{"compound": "A15 InNb3", "method": "PBEsol", "volume per atom [Å^3/atom]": 18.2, "lab value": "volume 18.64 Å³/atom (diffraction)"}